DFT results

| Formula | Symmetry | System | Theory | Remark | Result | experiment |
|---|---|---|---|---|---|---|
| fcc cadmium | - | - | PET-OMat-S (machine-learned potential) | - | V/N 22.7 Å³ per atom | Cd (P63/mmc): volume 21.59 Å³/atom (diffraction) |
| ordered Ge0.25Si0.75 | Pm | biaxially strained by -3% in the (001) plane | GGA-PBE | doubtful | E_strain 25.08 meV per atom | - |
| ordered FeS0.5Se0.5 | P21/m | ε = -3% along [100], all other strain components zero | GGA-PBE | - | largest local magnetic moment (spin contribution) 2.576 Bohr magnetons; E_strain 5.654 meV per atom; σ_uniaxial (tensile > 0) -3.893 GPa | - |
| ordered Mg0.5Cd0.5Te | P3m1 | biaxially strained by +0.75% in the (0001) plane | PET-MAD-S 1.6 (machine-learned potential) | - | E_strain 0.784 meV per atom; mean in-plane stress σ_∥ (positive = tensile) 0.489 GPa | - |